crystal, space group, experiment, method, remark, result
pyrochlore Tm₂Ru₂O₇, -, -, hybrid DFT (HSE06), 4f levels left out, calculated direct gap Eg^dir 1.76 eV
LiYGe₂O₆, C2/c, -, hybrid DFT (HSE06), -, calculated direct gap Eg^dir 5.71 eV; calculated E_gap with SO coupling 5.59 eV
Ag₃FeF₇, Cm, -, hybrid DFT (HSE06), -, calculated direct gap Eg^dir 1.00 eV
MgV₃O₇, Pnma, -, hybrid DFT (HSE06), -, calculated direct gap Eg^dir 3.83 eV
Cs₂RhBr₅, I4mm, -, r2SCAN+rVV10, -, calculated direct gap Eg^dir 0.89 eV
Na₂SO₄-II, -, -, DFT (r2SCAN), -, calculated direct gap Eg^dir 6.09 eV
Pd₂PtSe₆, C2/m, -, hybrid DFT (HSE06), -, calculated direct gap Eg^dir 0.45 eV; calculated E_gap with SO coupling 0.07 eV; calculated minimum direct band gap with spin-orbit coupling 0.40 eV
CaPr₂B₁₀O₁₉, C2, -, hybrid DFT (HSE06), 4f levels left out, calculated direct gap Eg^dir 7.53 eV
MgZnTeSe, R3m, -, GW (G₀W₀@r2SCAN), -, calculated direct gap Eg^dir 3.09 eV; renormalisation factor Z at the valence-band maximum 0.79; quasiparticle weight at the conduction band minimum 0.81; calculated E_gap with SO coupling 2.83 eV; calculated minimum direct band gap with spin-orbit coupling 2.83 eV
C15H15FN4O4, P-1, -, r2SCAN+rVV10, -, calculated direct gap Eg^dir 3.30 eV
C₅H₇Cl₃N₂O, P2₁/c, -, hybrid DFT (HSE06), -, calculated direct gap Eg^dir 3.42 eV; calculated E_gap with SO coupling 3.42 eV
MgZnO₂, P3m1, "Mg0.5Zn0.5O (alloy): band gap = 4.5 eV (film, metastable solid solution); MgZnO2 (alloy, P63mc): band gap = 4.5 eV (film)", GW (G₀W₀@r2SCAN), -, calculated direct gap Eg^dir 4.30 eV; renormalisation factor Z at the valence-band maximum 0.77; quasiparticle weight at the conduction band minimum 0.84; calculated E_gap with SO coupling 4.27 eV; calculated minimum direct band gap with spin-orbit coupling 4.27 eV
Sr₂SmPaO₆, P2₁/c, -, DFT (r2SCAN), 4f levels left out, calculated direct gap Eg^dir 3.92 eV; calculated E_gap with SO coupling 3.49 eV; calculated minimum direct band gap with spin-orbit coupling 3.56 eV
C20H16Cl2N4O8Pt, P-1, -, hybrid DFT (HSE06), -, calculated direct gap Eg^dir 3.54 eV; calculated E_gap with SO coupling 3.38 eV; calculated minimum direct band gap with spin-orbit coupling 3.49 eV
Zn₂MnSbO₆, P1, -, hybrid DFT (HSE06), -, calculated direct gap Eg^dir 2.90 eV; calculated E_gap with SO coupling 2.90 eV
BaLaBiNiO₆, P1, -, hybrid DFT (HSE06), -, calculated direct gap Eg^dir 1.91 eV; calculated E_gap with SO coupling 1.93 eV